Calculated properties

## SrPbTi2O6 [P4/mmm]
SCAN results
V/N: 12.1 Å3/atom

## trigonal Sn3Si5C4Ge4 [No. 156]
LDA results
V/N: 17.2 Å3/atom

## Li2PdAl [F-43m]
MACE-MPA-0 (machine-learned potential) results
V/N: 14.1 Å3/atom
experimental value: volume 13.72 Å³/atom (diffraction)

## rhombohedral Fe12LaSi6 [No. 166]
PBE results
V/N: 13.3 Å3/atom

## monoclinic GaInLi2O4 [No. 12]
MACE-MPA-0 (machine-learned potential) results
V/N: 10.3 Å3/atom

## PbSi4C7 [P-6], -0.75% uniaxial strain along [1-100]
PBE+D3(BJ) results
V/N: 13.4 Å3/atom

## tetragonal ZnSrSbF [No. 129]
SevenNet-0+D3(BJ) (machine-learned potential) results
V/N: 21.6 Å3/atom

## trigonal Al3AuCo [No. 156], -2% uniaxial strain along [0001]
LDA results
V/N: 14.6 Å3/atom

## Cu2InGaS4 [I-4]
PBE results
V/N: 20.5 Å3/atom

## α-quartz SiO2 [P3221]
PBE results
V/N: 13.4 Å3/atom
experimental value: volume 12.58 Å³/atom (diffraction)

## hexagonal Al6Ni4HfBa [No. 191], -2.4% biaxial strain in the (0001) plane
SevenNet-0 (machine-learned potential) results
V/N: 15.8 Å3/atom

## tetragonal Bi3Ba4NaO [No. 140], +1% uniaxial strain along [001]
PBEsol results
V/N: 35.8 Å3/atom

## monoclinic VNb2TaO10 [No. 6]
PBE results
V/N: 16.9 Å3/atom

## GeSi3C4 [Pmm2]
r²SCAN+rVV10 results
V/N: 11.3 Å3/atom

## cubic NbSnBaKO6 [No. 216]
r2SCAN results
V/N: 13.5 Å3/atom

## monoclinic Sn2Ni3Au2 [No. 12], -1.5% uniaxial strain along [001]
PBE results
V/N: 17.4 Å3/atom